DFT results

Calculations on Pt2Al3 in P-3m1 (uniaxial strain ∥ [0001]: +1%, transverse dimensions constant) with DFT-r2SCAN yield a DOS near EF (about ±0.2 eV) of 0.163 states/eV per atom, a direction-averaged Drude plasma frequency of 5.500 eV, a Drude ħω_p (ab-plane component) of 5.999 eV, a free-carrier plasma energy in the c direction of 4.330 eV, a direction-averaged ρλ of 17.55 10⁻¹⁶ Ω m² and a ρλ figure of merit for basal-plane transport of 14.72 10⁻¹⁶ Ω m². With DFT (LDA), we obtain for LiCu2Al in Fm-3m (fixed LiAg2Al cell) a DOS near EF (about ±0.2 eV) of 0.306 states/eV per atom, a Fermi-surface average of vF of 10.59 10⁵ m/s, a modulus of rigidity (Hill average) of 26.79 GPa, a Young's modulus (Voigt–Reuss–Hill average) of 64.05 GPa, a c11 of 50.04 GPa and a c12 of 27.57 GPa. Calculations on elemental silver (Ag) in Fm-3m with DFT (LDA) yield a DOS near EF (about ±0.2 eV) of 0.251 states/eV per atom, a Fermi-surface average of vF of 14.75 10⁵ m/s, a direction-averaged Drude plasma frequency of 9.451 eV and a direction-averaged ρλ of 8.230 10⁻¹⁶ Ω m². Experiment gives it a plasma energy of 9.1 eV (Drude model parameter). Calculations on NiAs-type lanthanum monoiodide with WC yield a DOS near EF (about ±0.2 eV) of 0.558 states/eV per atom and a Fermi-surface average of vF of 3.892 10⁵ m/s. With DFT-PBEsol, we obtain for ScYN2 in P4/nmm (fixed ScInN2 cell) a DOS near EF (about ±0.2 eV) of 0.032 states/eV per atom. Calculations on full-Heusler LiIrGa2 (under 9 GPa) with DFT-r2SCAN yield a DOS near EF (about ±0.2 eV) of 0.328 states/eV per atom and a Fermi-surface average of vF of 9.115 10⁵ m/s. Calculations on LaSi2Ge2 in P-3m1 with DFT-PBEsol yield a DOS near EF (about ±0.2 eV) of 0.550 states/eV per atom, a modulus of rigidity (Hill average) of 32.64 GPa, a Young's modulus (Voigt–Reuss–Hill average) of 85.57 GPa, a c11 of 105.7 GPa, a c12 of 72.87 GPa and a c13 of 52.35 GPa. With AM05, we obtain for antiperovskite Ni3InN a DOS near EF (about ±0.2 eV) of 0.363 states/eV per atom. With PBE+SOC, we obtain for ordered Hf0.5Zr0.5C in R-3m a DOS near EF (about ±0.2 eV) of 0.138 states/eV per atom. Calculations on WTaGe2Si2 in P4mm with DFT-r2SCAN yield a DOS near EF (about ±0.2 eV) of 0.220 states/eV per atom, a modulus of rigidity (Hill average) of 163.0 GPa, a Young's modulus (Voigt–Reuss–Hill average) of 381.2 GPa, a c11 of 331.6 GPa, a c12 of 130.9 GPa and a c13 of 93.64 GPa. Calculations on PtAg in I41/amd with WC yield a DOS near EF (about ±0.2 eV) of 0.720 states/eV per atom and a Fermi-surface average of vF of 3.277 10⁵ m/s. Calculations on Lu3PbC in Pm-3m (fixed Sc3PbC cell) with rev-vdW-DF2 yield a DOS near EF (about ±0.2 eV) of 0.348 states/eV per atom. With DFT-PBEsol, we obtain for AlB2-type niobium diboride (under 2 GPa) a DOS near EF (about ±0.2 eV) of 0.333 states/eV per atom, a Fermi-surface average of vF of 8.345 10⁵ m/s, a modulus of rigidity (Hill average) of 224.4 GPa, a Young's modulus (Voigt–Reuss–Hill average) of 542.7 GPa, a c11 of 632.5 GPa and a c12 of 128.2 GPa. As measured, NbB2 (P6/mmm) at ambient pressure has a Young's modulus of 637 GPa (298 K). Calculations on WMo2 in I4/mmm (fixed TiMo2 cell) with DFT-PBEsol yield a DOS near EF (about ±0.2 eV) of 0.559 states/eV per atom, a Fermi-surface average of vF of 7.302 10⁵ m/s, a direction-averaged Drude plasma frequency of 8.227 eV, a Drude ħω_p (ab-plane component) of 8.276 eV, a free-carrier plasma energy in the c direction of 8.129 eV and a direction-averaged ρλ of 6.511 10⁻¹⁶ Ω m². Calculations on rock-salt scandium monosulfide in Fm-3m (under 7.5 GPa) with DFT (LDA) yield a DOS near EF (about ±0.2 eV) of 0.453 states/eV per atom, a Fermi-surface average of vF of 8.095 10⁵ m/s, a modulus of rigidity (Hill average) of 74.42 GPa, a Young's modulus (Voigt–Reuss–Hill average) of 191.6 GPa, a c11 of 375.8 GPa and a c12 of 37.01 GPa. With vdW-DF-cx, we obtain for HfTiC in R3m a DOS near EF (about ±0.2 eV) of 0.573 states/eV per atom, a Fermi-surface average of vF of 3.284 10⁵ m/s, a direction-averaged Drude plasma frequency of 3.738 eV, a Drude ħω_p (ab-plane component) of 4.009 eV, a free-carrier plasma energy in the c direction of 3.125 eV and a direction-averaged ρλ of 13.36 10⁻¹⁶ Ω m². Calculations on fcc palladium (under 2 GPa) with rSCAN yield a DOS near EF (about ±0.2 eV) of 1.994 states/eV per atom and a Fermi-surface average of vF of 3.025 10⁵ m/s. With AM05, we obtain for TiMoN2 in P-6m2 a DOS near EF (about ±0.2 eV) of 0.338 states/eV per atom and a Fermi-surface average of vF of 2.082 10⁵ m/s. With DFT-PBEsol, we obtain for A15 Nb3Ga in Pm-3n (on the lattice of Nb3Sn) a DOS near EF (about ±0.2 eV) of 1.607 states/eV per atom. Calculations on VTaNbC3 in I4mm with DFT-PBE yield a DOS near EF (about ±0.2 eV) of 0.424 states/eV per atom. With DFT-PBE, we obtain for Ir2N in Fm-3m a DOS near EF (about ±0.2 eV) of 0.635 states/eV per atom and a Fermi-surface average of vF of 5.573 10⁵ m/s. Calculations on AlB2-type zirconium diboride (under 10 GPa) with DFT-r2SCAN yield a DOS near EF (about ±0.2 eV) of 0.091 states/eV per atom, a direction-averaged Drude plasma frequency of 4.677 eV, a Drude ħω_p (ab-plane component) of 4.750 eV, a direction-averaged ρλ of 22.16 10⁻¹⁶ Ω m², a ρλ figure of merit for basal-plane transport of 21.49 10⁻¹⁶ Ω m² and a ρλ along the c-axis of 23.64 10⁻¹⁶ Ω m². Calculations on CuAl4 in I4/mmm with DFT-r2SCAN yield a DOS near EF (about ±0.2 eV) of 0.317 states/eV per atom, a direction-averaged Drude plasma frequency of 9.250 eV, a Drude ħω_p (ab-plane component) of 9.742 eV, a direction-averaged ρλ of 7.374 10⁻¹⁶ Ω m² and a ρλ figure of merit for basal-plane transport of 6.831 10⁻¹⁶ Ω m². With WC, we obtain for strontium subnitride (Sr2N) in R-3m (fixed Ca2N cell) a DOS near EF (about ±0.2 eV) of 0.318 states/eV per atom, a Fermi-surface average of vF of 4.620 10⁵ m/s, a direction-averaged Drude plasma frequency of 2.796 eV, a Drude ħω_p (ab-plane component) of 3.250 eV, a free-carrier plasma energy in the c direction of 1.524 eV and a direction-averaged ρλ of 30.35 10⁻¹⁶ Ω m². Calculations on ordered Ta0.5Nb0.5N in Pmm2 with r2SCAN+SOC yield a DOS near EF (about ±0.2 eV) of 0.033 states/eV per atom. Calculations on fluorite-type PtGa2 in Fm-3m with DFT (LDA) yield a DOS near EF (about ±0.2 eV) of 0.373 states/eV per atom and a Fermi-surface average of vF of 10.71 10⁵ m/s. Calculations on omega-phase titanium with DFT-PBE yield a DOS near EF (about ±0.2 eV) of 0.927 states/eV per atom and a Fermi-surface average of vF of 2.328 10⁵ m/s. Calculations on HfMoC in P3m1 with revPBE yield a DOS near EF (about ±0.2 eV) of 0.643 states/eV per atom, a Fermi-surface average of vF of 2.074 10⁵ m/s, a direction-averaged Drude plasma frequency of 2.138 eV, a Drude ħω_p (ab-plane component) of 2.224 eV, a free-carrier plasma energy in the c direction of 1.954 eV and a direction-averaged ρλ of 22.62 10⁻¹⁶ Ω m². Calculations on AgAl in P-3m1 with PBE+SOC (remark: doubtful) yield a DOS near EF (about ±0.2 eV) of 0.249 states/eV per atom. Calculations on MoVC2 in R3m with DFT-PBEsol yield a DOS near EF (about ±0.2 eV) of 0.663 states/eV per atom, a Fermi-surface average of vF of 3.479 10⁵ m/s, a modulus of rigidity (Hill average) of 46.95 GPa, a Young's modulus (Voigt–Reuss–Hill average) of 132.0 GPa, a c11 of 288.0 GPa and a c12 of 201.9 GPa. Calculations on tetragonal BaNi2As2 in I4/mmm with DFT-r2SCAN yield a DOS near EF (about ±0.2 eV) of 0.713 states/eV per atom, a direction-averaged Drude plasma frequency of 4.597 eV, a Drude ħω_p (ab-plane component) of 5.205 eV, a free-carrier plasma energy in the c direction of 3.035 eV, a direction-averaged ρλ of 11.50 10⁻¹⁶ Ω m² and a ρλ figure of merit for basal-plane transport of 8.930 10⁻¹⁶ Ω m². In the lab, it shows a plasma energy of 4.67 eV (single crystal, in the basal plane, 300 K, reflectance) and a plasma energy of 4.33 eV (single crystal, in the basal plane, 300 K, reflectance). Calculations on WAs in I41md with DFT (LDA) yield a DOS near EF (about ±0.2 eV) of 0.623 states/eV per atom and a Fermi-surface average of vF of 4.145 10⁵ m/s.